[DFT-LDA] PtNiFe₂ (P4/mmm, No. 123): density of states within about 0.2 eV of the Fermi level = 0.769 states/eV per atom, mean Fermi velocity = 3.906 10⁵ m/s, spin polarisation near the Fermi level = -9.48 %, largest spin moment on one atom = 2.594 μB
[AM05] Pd₆MnTa (P4/mmm, No. 123), at a pressure of 10 GPa: density of states within about 0.2 eV of the Fermi level = 0.317 states/eV per atom, spin polarisation near the Fermi level = 31.14 %, largest spin moment on one atom = 3.873 μB
[r²SCAN] V₃Ta₂N₅ (P6̄m2, No. 187): density of states within about 0.2 eV of the Fermi level = 0.078 states/eV per atom
[GGA-PBEsol] Ga₂InAu₂ (P6₃/mmc, No. 194), +3% uniaxial deformation along [0001]: density of states within about 0.2 eV of the Fermi level = 0.316 states/eV per atom, uniaxial stress, positive in tension = 3.687 GPa
[r²SCAN] α′-FeCo: density of states within about 0.2 eV of the Fermi level = 0.387 states/eV per atom, mean Fermi velocity = 5.535 10⁵ m/s, spin polarisation near the Fermi level = -28.53 %, largest spin moment on one atom = 3.045 μB [experimental value: ordered moment = 2.8 μB (for Fe, ordered alloy, approximate, neutron diffraction and magnetization)]
[DFT-LDA] WVCN (P3m1, No. 156), +1.6% uniaxial deformation along [11̄00]: density of states within about 0.2 eV of the Fermi level = 0.546 states/eV per atom
[r²SCAN] WMnFeZn (F-43m), on the lattice of WMnFeAl: density of states within about 0.2 eV of the Fermi level = 0.596 states/eV per atom, mean Fermi velocity = 2.577 10⁵ m/s, spin polarisation near the Fermi level = -10.94 %, largest spin moment on one atom = 3.095 μB
[HISS] Co3PdNi4 (Cm): density of states within about 0.2 eV of the Fermi level = 0.225 states/eV per atom, spin polarisation near the Fermi level = -16.98 %, largest spin moment on one atom = 2.268 μB
[r²SCAN] Ir3Al3Si (R-3m), on the lattice of Co3Al3Si: density of states within about 0.2 eV of the Fermi level = 0.341 states/eV per atom, shear modulus (Hill average) = 162.1 GPa, Young's modulus (Hill average) = 431.3 GPa, elastic constant C11 = 690.1 GPa, elastic constant C12 = 337.4 GPa, elastic constant C13 = 274.3 GPa
[PBEsol+SOC] LaAu2Si2 (P4/nmm), on the lattice of UAu2Si2: density of states within about 0.2 eV of the Fermi level = 0.284 states/eV per atom
[DFT-LDA] InRu₅Hf₄ (P4/mmm, No. 123): density of states within about 0.2 eV of the Fermi level = 0.240 states/eV per atom
[DFT-LDA] GaMn₃ (P6₃/mmc, No. 194): density of states within about 0.2 eV of the Fermi level = 1.473 states/eV per atom, spin polarisation near the Fermi level = 44.55 %, largest spin moment on one atom = 0.758 μB, magnetocrystalline anisotropy (positive for an easy axis) = -0.148 meV/atom, magnetocrystalline anisotropy per volume (positive for an easy axis) = -2.169 MJ/m³, orbital moment of the most magnetic element = 0.002 μB [experimental value: GaMn3 (D0_22, I4/mmm): magnetic anisotropy constant = 1 MJ/m³ (298 K); GaMn3 (I4/mmm): ordered moment = 2 μB (powder, for Mn, neutron diffraction)]
[PBEsol+SOC] Ni₂Pt₂Co₃Mn (P4̄m2, No. 115): density of states within about 0.2 eV of the Fermi level = 1.095 states/eV per atom, largest spin moment on one atom = 3.236 μB, largest orbital moment on one atom, in size = 0.075 μB
[r²SCAN] Ag₃Cu₃Ti₂ (Pmm2, No. 25), ε_biax = -1.2% in the (001) plane: density of states within about 0.2 eV of the Fermi level = 0.674 states/eV per atom, energy relative to the unstrained cell = 3.085 meV/atom, mean in-plane stress, positive in tension = -2.727 GPa
[GGA-PBEsol] AlPtCoMn (F4̄3m, No. 216), ε_biax = +1% in the (110) plane: density of states within about 0.2 eV of the Fermi level = 0.234 states/eV per atom, mean Fermi velocity = 6.950 10⁵ m/s, spin polarisation near the Fermi level = 85.66 %, largest spin moment on one atom = 3.373 μB, magnetocrystalline anisotropy (positive for an easy axis) = -0.054 meV/atom, magnetocrystalline anisotropy per volume (positive for an easy axis) = -0.659 MJ/m³
[r²SCAN] Cd₂Ti₆P (P6̄2m, No. 189), lattice fixed to that of Ti₆Ga₂P: density of states within about 0.2 eV of the Fermi level = 1.330 states/eV per atom
[AM05] MoAs₂ (molybdenum diarsenide) (C2/m, No. 12), ε_biax = +3.6% in the (001) plane: density of states within about 0.2 eV of the Fermi level = 0.481 states/eV per atom
[r²SCAN] ZrHf₂Se₅Te (P3m1, No. 156): density of states within about 0.2 eV of the Fermi level = 0.119 states/eV per atom
[HSE] ZrSeTe (P3m1), -1.2% biaxial strain in the (0001) plane: density of states within about 0.2 eV of the Fermi level = 0.142 states/eV per atom
[GGA-PBEsol] RhMo₂Ta₃ (P4/mmm, No. 123): density of states within about 0.2 eV of the Fermi level = 0.658 states/eV per atom
[rev-vdW-DF2] PbGe₃Se₆ (Pm, No. 6), +4.5% shear deformation between [100] and [010] (remark: doubtful: it relaxed to a cell whose proportions differ from the given one's by over 8%): density of states within about 0.2 eV of the Fermi level = 0.416 states/eV per atom, energy relative to the unstrained cell = 2.583 meV/atom, shear stress = 0.837 GPa
[OFR2] AlZn₃La (I4mm, No. 107), at a pressure of 2 GPa: density of states within about 0.2 eV of the Fermi level = 0.422 states/eV per atom
[GGA-PBEsol] Ag₂Nb₅ (I4/mmm, No. 139), ε_biax = -2.4% in the (110) plane: density of states within about 0.2 eV of the Fermi level = 0.837 states/eV per atom, energy relative to the unstrained cell = 17.89 meV/atom, mean in-plane stress, positive in tension = -7.057 GPa
[AM05] Zr4Pd5In (P4/mmm), +2% uniaxial strain along [110]: density of states within about 0.2 eV of the Fermi level = 0.967 states/eV per atom
[WC] ScGe₃ (Cmcm, No. 63): density of states within about 0.2 eV of the Fermi level = 0.347 states/eV per atom
[PBEsol+SOC] PtFe₇ (I4/mmm, No. 139): density of states within about 0.2 eV of the Fermi level = 0.604 states/eV per atom, largest spin moment on one atom = 2.672 μB, largest orbital moment on one atom, in size = 0.101 μB
[r²SCAN] TaNb9 (P4/mmm), +2% biaxial strain in the (001) plane (remark: doubtful: the k-mesh, or the interpolation on it, may be too coarse): density of states within about 0.2 eV of the Fermi level = 1.546 states/eV per atom
[HSE12] Sb3Te4 (R-3m): density of states within about 0.2 eV of the Fermi level = 0.376 states/eV per atom
[GGA-PBEsol] Pd₃TiSi₅ (Imm2, No. 44): density of states within about 0.2 eV of the Fermi level = 0.407 states/eV per atom
[r2SCAN+rVV10] ReMo₂S₄Se₂ (Cm, No. 8): density of states within about 0.2 eV of the Fermi level = 0.553 states/eV per atom
[r²SCAN] Hg₂SnPb₂Se₅ (R3m, No. 160): density of states within about 0.2 eV of the Fermi level = 0.135 states/eV per atom
[GGA-PBEsol] Ni₄Pt₃ (C2/m, No. 12): density of states within about 0.2 eV of the Fermi level = 1.492 states/eV per atom, spin polarisation near the Fermi level = -54.91 %, largest spin moment on one atom = 0.691 μB